Calculated properties

crystal & space group & case & experiment & theory & remark & result \\
\hline
SnW₃O₈ & No. 71 & - & - & GGA-PBEsol & - & formation energy -1.8 eV per atom \\
NbTi₃C₄ & No. 47 & B substitutional on C (site 2 of 3), 6.25% B & - & GGA-PBE & - & density of states within about 0.4 eV of the Fermi level 0.241 states/eV per atom \\
vacancy-ordered double perovskite cesium titanium(IV) chloride & - & (111) surface, 17.6 Å film & Cs2TiCl6 (Fm-3m): optical gap 2.54 eV (film, optical absorption onset) & HSE & - & computed band gap 3.7 eV \\
In₂SSe₂ & No. 8 & 2D sheet, 1 layer & - & PET-OMAD-S+D3(BJ) (machine-learned potential) & - & formation energy -0.4 eV per atom \\
MoSeTe & R3m & - & - & GGA-PBE & - & computed band gap 0.7 eV \\
Ti3Ge2Si4 & C222 & - & - & SevenNet-l3i5 (machine-learned potential) & - & formation energy -0.5 eV per atom \\
Na₂LiN₃O₆ & No. 44 & - & - & SevenNet-l3i5 (machine-learned potential) & - & volume 13 Å³ per atom \\
Ca4P2O & I4/mmm & - & a = 4.497 Å & GGA-PBE & - & lattice constant a 4.504 Å; lattice constant c 15.09 Å \\
Li3Ag2 & P4/mmm & (110) surface, 6.7 Å film & - & PBE+D4 & doubtful & density of states within about 0.2 eV of the Fermi level 0.356 states/eV per atom \\
Al₂Cu & No. 164 & neutral interstitial N, 27-atom cell & - & DFT-LDA & - & density of states within about 0.4 eV of the Fermi level 0.288 states/eV per atom \\
Sc2YN3 & I4/mmm & (110) surface, 6.9 Å film & - & GGA-PBE & doubtful: it includes the strain energy of another functional's geometry & surface energy 1.0 J/m² \\
B2 LiHg & - & Pb substitutional on Hg, 1 in 16 & - & optB88-vdW & - & substitution energy 0.3 eV \\
WZr₃S₂Se₆ & No. 156 & neutral Se vacancy (site 3 of 6), 36-atom cell & - & rVV10 & - & density of states within about 0.4 eV of the Fermi level 0.361 states/eV per atom \\
ordered MgAl₀.₅In₀.₅ & No. 10 & neutral native Al interstitial, 32-atom cell & - & r²SCAN & - & density of states within about 0.4 eV of the Fermi level 0.363 states/eV per atom \\
ordered Al₀.₇₅Ga₀.₂₅H₃ & No. 166 & - & - & GGA-PBE & - & volume 12 Å³ per atom \\
ordered In₂S₂.₅Se₀.₅ & No. 5 & - & - & GGA-PBE & - & lowest optical phonon at the zone centre (negative if imaginary) 53.80 cm⁻¹ \\
Hf₃Zr₂C₂N₃ & No. 160 & Ta substitutional on Zr (next to 6 N), 25% Ta & - & GGA-PBE & - & density of states within about 0.4 eV of the Fermi level 0.249 states/eV per atom \\
Ba₃Zn₂As₄ & No. 12 & (010) surface, 6.8 Å film & - & PBE+D3(BJ) & - & work function 3.1 eV \\
ordered Mg₀.₅Zn₀.₅Se & No. 156 & (112̄0) surface, 8.3 Å film & - & revPBE+D3 & - & electron affinity 3.6 eV \\
t-hafnium(IV) oxide & - & (100) surface, 5.3 Å film & bulk HfO2 (phase not stated): band gap 5.5 eV (approximate) & PBE0@PBE & - & computed band gap 4.8 eV \\
In2Ga2AlAs5 & Cm & neutral As interstitial, 30-atom cell, from the pure elements & - & DFT-LDA & doubtful: it includes the strain energy of another functional's geometry & formation energy 2.1 eV \\
hexagonal GST147 & - & Sn substitutional on Sb (site 2 of 2), 1 in 12 & - & rev-vdW-DF2 & - & substitution energy -0.3 eV \\
Hf3Zr2N5 & C2/m & - & - & GGA-PBE & - & lattice constant a 5.587 Å; lattice constant b 3.231 Å; lattice constant c 13.32 Å \\
zinc-blende boron monoarsenide & - & (110) surface, 15.3 Å film & bulk BAs (F-43m): smallest direct gap 4.12 eV (298 K, ellipsometry) & GGA-PBE & - & computed smallest direct gap 1.427 eV \\